DFT results

crystal & space group & functional & remark & result & experimental value \\
\hline
Na2YIrO6 & P21/c & r2SCAN & - & DOS at E_F 0.44 per eV per atom & - \\
Ta2B & I4/mcm & r2SCAN & - & product of resistivity and electron mean free path along the least favourable axis 18.3 ×10⁻¹⁶ Ω m² & - \\
strontium ruthenium tantalum oxide (Sr₂RuTaO₆) & #225 & r2SCAN & - & μ_Ru 0.61 Bohr magnetons; μ_O 0.04 Bohr magnetons & - \\
barium strontium antimonide (Ba₃SrSb₂) & #71 & r2SCAN+rVV10 & - & C11 46.7 GPa; C12 13.0 GPa; C13 12.8 GPa; C22 50.6 GPa; C23 18.1 GPa; C33 66.7 GPa & - \\
VWPd₆ intermetallic & #187 & r2SCAN & - & ε_2 at 0.5 eV excluding the intraband (Drude) term 96; ε_2 at 0.75 eV excluding the intraband (Drude) term 43; ε_2 at 1 eV excluding the intraband (Drude) term 36; ε_2 at 1.25 eV excluding the intraband (Drude) term 39; ε_2 at 1.5 eV excluding the intraband (Drude) term 43; ε_2 at 2 eV excluding the intraband (Drude) term 32 & - \\
P2 Sc6 Se3 Sn1 & #12 & r2SCAN & - & V_zz(Sn) 6.70 ×10²¹ V/m²; η_Q(Sn) 0.41; V_zz(P) -0.30 ×10²¹ V/m²; η_Q(P) 0.89 & - \\
V₆CrFe intermetallic & #12 & r2SCAN & - & V–Cr nearest-neighbor distance 2.53 angstrom; V–Fe nearest-neighbor distance 2.53 angstrom; shortest V–V bond length 2.53 angstrom & - \\
calcium phosphide & #206 & HSE06 & - & theoretical smallest direct band-gap energy E_g,dir 2.59 eV; theoretical E_g (with SOC) 2.59 eV & - \\
magnesium iridium palladium germanide (Mg₄IrPdGe₂) & #187 & r2SCAN & - & product of resistivity and electron mean free path along the least favourable axis 832 ×10⁻¹⁶ Ω m² & - \\
lithium magnesium neptunium sulfide (Li₂Mg₃NpS₆) & #12 & r2SCAN & - & electron effective mass 9.50 mₑ & - \\
zirconium niobium nickel germanide (ZrNbNi₂Ge₄) & #99 & r2SCAN & - & mean atomic volume 15.5 Å3/atom & - \\
tin molybdenum oxide (Sn₂MoO₆) & #150 & r2SCAN+U & - & m*_DOS (electrons) 0.35 mₑ; N_C (300 K) 5.3e+18 cm⁻³; energy of the next same-spin conduction band above the lowest conduction band 0.08 eV; m_h 11 mₑ; density of states effective mass of holes 13 mₑ; effective density of states in the valence band at 300 K 1.2e+21 cm⁻³ & - \\
ZrGeF6 & P2/c & r2SCAN+rVV10 & - & C44 3.7 GPa; C55 38.7 GPa; C66 27.3 GPa; C15 -12.9 GPa; C25 -4.4 GPa; C35 -14.4 GPa & - \\
C₄H₁₀BClN₂O & #2 & r2SCAN+rVV10 & - & electron effective mass 1.90 mₑ & - \\
rubidium zinc scandium selenide (RbZnScSe₃) & #63 & r2SCAN+rVV10 shifted to the HSE06 gap & - & theoretical absorption onset relative to the band gap 0.10 eV; direct absorption edge (α = 10 μm⁻¹) 3.17 eV; absorption coefficient at 589 nm from direct transitions 0.00 per μm; ideal PCE at 0.5 μm absorber thickness (direct transitions only) 8.7 % & - \\
F10 Sr1 Te2 & #15 & r2SCAN+rVV10 & - & avg. Bader vol. (Sr) 16.7 Å^3; avg. Bader vol. (Te) 14.8 Å^3; avg. Bader vol. (F) 13.3 Å^3 & - \\
C₄H₁₂FeN₁₀S₄ & #2 & r2SCAN+rVV10 & - & 1s-projected electron count per H site in the occupied bands 0.4; band center ε_1s − E_VBM of occupied H states -8.73 eV; 3p-projected electron count per S site in the occupied bands 4.3; band center ε_3p − E_VBM of occupied S states -3.40 eV & - \\
NbRhPd₂ intermetallic & #123 & r2SCAN & - & theoretical bandgap energy 0.00 eV & - \\
plutonium hafnium oxide (Pu₃HfO₇) & #63 & r2SCAN & - & Hf–O nearest-neighbor distance 2.07 angstrom; Pu–O nearest-neighbor distance 2.24 angstrom & - \\
CaIrO3-type sodium magnesium fluoride & - & r2SCAN & - & avg. Bader vol. (Na) 7.8 Å^3; avg. Bader vol. (Mg) 4.4 Å^3; avg. Bader vol. (F) 14.1 Å^3 & - \\
Ta₃NiRu₂ intermetallic & #65 & r2SCAN & - & mean interband ε″ (800–2500 nm) 49 & - \\
Ta₂Nb₃Al intermetallic & #65 & r2SCAN & - & DOS at E_F 1.01 per eV per atom & - \\
AgTeSeO6 & P-31c & r2SCAN & - & avg. Bader vol. (Ag) 18.2 Å^3; avg. Bader vol. (Te) 9.1 Å^3; avg. Bader vol. (Se) 9.1 Å^3; avg. Bader vol. (O) 13.7 Å^3 & - \\
lithium scandium plutonium selenide (Li₄ScPu₃Se₈) & #166 & r2SCAN & - & 3d-projected electron count per Sc site in the occupied bands 1.6; 6d-projected electron count per Pu site in the occupied bands 2.1; 5f-projected electron count per Pu site in the occupied bands 5.3; band center ε_5f − E_VBM of occupied Pu states -0.72 eV; 4p-projected electron count per Se site in the occupied bands 4.7; band center ε_4p − E_VBM of occupied Se states -2.70 eV & - \\
Ni₂RuPd intermetallic & #123 & r2SCAN & - & real part of the dielectric constant at a wavelength of 633 nm -26; imaginary part of the relative permittivity at 633 nm 28 & - \\
lanthanum magnesium aluminum oxide (La₈MgAl₇O₂₄) & #221 & r2SCAN & metallic, and in good metals electrons carry most of the heat & ratio of bulk to shear moduli (K/G) 1.81; speed of longitudinal sound waves 7.37 km s⁻¹; shear sound velocity 4.16 km s⁻¹; Debye velocity 4.63 km s⁻¹; Debye temperature 619 K; κ_ph,min 1.8 W m-1 K-1 & - \\
Ti₃Pd₂Zn intermetallic & #47 & r2SCAN & - & total magnetic moment per atom 0.00 Bohr magnetons per atom & - \\
magnesium palladium telluride (Mg₂Pd₅Te) & #55 & r2SCAN & - & product of resistivity and electron mean free path along the least favourable axis 17.6 ×10⁻¹⁶ Ω m² & - \\
Ba3 O1 Sb1 & #221 & r2SCAN+rVV10 & - & partial DOS of Ba 5d states at E_F per eV and Ba atom 0.78; partial DOS of Sb 5s states at E_F per eV and Sb atom 0.008; partial DOS of Sb 5p states at E_F per eV and Sb atom 0.085; partial DOS of O 2p states at E_F per eV and O atom 0.015 & - \\
C5H5NO3SZn & P21/c & r2SCAN+rVV10 & - & C11 32.1 GPa; C12 14.6 GPa; C13 16.1 GPa; C22 12.8 GPa; C23 14.5 GPa; C33 59.7 GPa & - \\
titanium niobium nitride (Ti₃NbN) & #221 & r2SCAN & - & average Ti Bader charge 1.05 e; average Nb Bader charge -1.19 e; average N Bader charge -1.97 e & - \\
C18H14N2O4 & P-1 & r2SCAN+rVV10 & - & mean atomic volume 9.1 Å3/atom & volume = 9.52 Å³/atom (100 K, diffraction) \\